Computed values

Crystal & Space group & System & Functional & Volume [Å³/atom] & lab value \\
\hline
WCr10 & C2/m & -0.5% biaxial strain in the (010) plane & hybrid DFT (HSE06) & 12 & - \\
AuAg4CuSn4 & Pm & at 4 GPa & PET-OMat-S (machine-learned potential) & 21 & - \\
FeTi$_{2}$S$_{4}$ & Fd-3m, cubic & - & PET-OMat-S (machine-learned potential) & 18 & - \\
Fe4Ni5 & I4/m & at 10 GPa & EAM (force field) & 10 & - \\
HgSnBi$_{2}$ & I-42d, tetragonal & - & DFT (r2SCAN) & 39 & - \\
HfZr$_{2}$In & P4/mmm, tetragonal & - & DFT (LDA) & 21 & - \\
La$_{6}$TiNbBi$_{10}$ & P-31m, trigonal & - & DFT (PBEsol) & 29 & - \\
Ba2ZnAl & Imm2 & - & optB88-vdW & 33 & - \\
C$_{4}$H$_{4}$N$_{6}$Te$_{5}$ & P2$_{1}$/c, monoclinic & - & rVV10 & 18 & - \\
Nb$_{2}$PbC & P6$_{3}$/mmc, hexagonal & - & OFR2 & 16 & - \\
ZrSiSe (zirconium silicon selenide) & P4/nmm, tetragonal & - & DFT (r2SCAN) & 19 & volume 18.30 Å³/atom (diffraction) \\
CN & Pnnm, orthorhombic & at 4 GPa & PET-OMAD-S+D3(BJ) (machine-learned potential) & 6 & - \\